Simulation summary

Compound  Symmetry  System  Theory  Remark  Result  measured
trigonal In2GaAlSb4  P3m1  ε_biax = -2.4% in the (0001) plane  PBEsol  -  unit-cell edge length a 4.356 Å; c-axis lattice parameter 14.89 Å; D_calc 5.519 g/cm³; ⟨d_NN⟩ 2.690 Å; shortest center-to-vertex distance in the Ga coordination polyhedron 2.645 Å; maximum distance from Ga to its first-shell neighbors 2.661 Å  -
orthorhombic RhIrO4  Cmmm  ε_biax = -2% in the (100) plane  PBE  -  near-Fermi-level density of states (DOS, window half-width ≈ 0.2 eV) 0.536 states/eV per atom; E_strained − E_unstrained 18.00 meV per atom; avg. in-plane stress (+ = tension) -13.53 GPa  -
cubic ZnO  F-43m  [001]–[110] shear strain: +1.8%  LDA  -  m_h* (harmonic average over directions) 0.355 m_e; E_strained − E_unstrained 0.759 meV per atom; tangential stress 1.170 GPa  unstrained ZnO (wurtzite, P63mc): hole mass 0.59 m_e (single value)
rhombohedral ScGaAl2O6  R3  -  CHGNet 0.3.0 (machine-learned potential)  -  average volume per atom 9.8 A^3/atom  -
LiAuO  I4/mmm  -  PBE+D3  -  E_form -0.98 eV per atom  -
tetragonal Nb2MoRu9  P4/mmm  4 GPa  PBE  -  average volume per atom 14.4 A^3/atom  -
orthorhombic Mg3PAs  Pmm2  ε_biax = +3% in the (001) plane  HSE06@PBE  -  computed minimum direct energy gap 1.744 eV  -
SnBiSbSe4  -  sheet  r2SCAN  doubtful  VBM depth below vacuum 5.68 eV  -
Ba2PbSnO6  Fm-3m  -  PBEsol  -  D_calc 7.786 g/cm³; ⟨d_NN⟩ 2.248 Å; unit-cell edge length a 8.407 Å; average distance from the Pb site to its 6 nearest neighbors 2.148 Å  -
Ta4Ru2C3N3  P-62m  +3% biaxial strain in the (10-10) plane  PBEsol  -  average volume per atom 11.0 A^3/atom  -
rhombohedral Cu8ZnCdO10  R-3m  -  MACE-MPA-0 (machine-learned potential)  -  E_form -0.65 eV per atom  -
cubic diamond (C)  -  ε_biax = -1% in the (111) plane  non-SCC DFTB (tight binding)  without LO-TO splitting  top zone-centre optical mode 1422 cm-1  unstrained C (diamond, Fd-3m): highest zone-centre phonon 1332 cm⁻¹ (single crystal, Raman)
monoclinic Al2TaNbS8  C2  ε_biax = +1.5% in the (001) plane  PBEsol  -  unit-cell edge length a 7.823 Å; unit-cell parameter b 10.09 Å; c-axis lattice parameter 7.637 Å; D_calc 3.221 g/cm³; ⟨d_NN⟩ 2.269 Å; shortest center-to-vertex distance in the Nb coordination polyhedron 2.279 Å  -
tetragonal Ga3PAs2  I-4m2  -  r2SCAN  -  average volume per atom 22.1 A^3/atom  -
trigonal In3GaTe2Se2  P3m1  ε_biax = +1.5% in the (0001) plane  HSE06  doubtful: the step to a band edge, which was taken from another method's bands, may not hold here  computed minimum direct energy gap 0.528 eV  -
monoclinic TaHfSi2  P2_1/m  -  vdW-DF-cx  doubtful: it includes the strain energy of another functional's geometry  E_form -0.64 eV per atom  -
tetragonal CoPtSn4  P4/mmm  -  r2SCAN+rVV10  -  near-Fermi-level density of states (DOS, window half-width ≈ 0.2 eV) 0.287 states/eV per atom  -
CdPbO2  P21/m  -  r2SCAN  -  computed minimum direct energy gap 1.148 eV  -
cubic Si4Ge3C  P-43m  uniaxial strain ∥ [111]: -1.5%  PBE  -  Fermi-level density of states 0.061 states/eV per atom; E_strained − E_unstrained 2.444 meV per atom; stress along the uniaxial loading direction (positive for tension) -2.721 GPa  -
monoclinic Mg2CdCaSe4  Cm  ε_biax = +3% in the (001) plane  PBE+D3  -  m_e* 0.18 m_e  -
tetragonal Ga2PN  P-4m2  -  LAK  -  average volume per atom 16.0 A^3/atom  -
tetragonal PdAs2  I4/mmm  ε_biax = +1.2% in the (001) plane  PBE+D3(BJ)  -  average volume per atom 17.2 A^3/atom  unstrained PdAs2 (Pa-3): volume 17.87 Å³/atom (diffraction)
InGaSe2  I222  +2% biaxial strain in the (001) plane  PET-MAD-S 1.6 (machine-learned potential)  -  average volume per atom 26.8 A^3/atom  -
tetragonal Mg3SSe2  I-4m2  -  PBE  -  average volume per atom 25.5 A^3/atom  -